First-principles data

We ran HSE06 on Sr3TeO6 (tristrontium tellurate) [I41/a] and found that its volume per atom is 14 A^3/atom. Experimentally, Sr3TeO6 (P-1) has a volume of 14.36 Å³/atom (296 K, diffraction).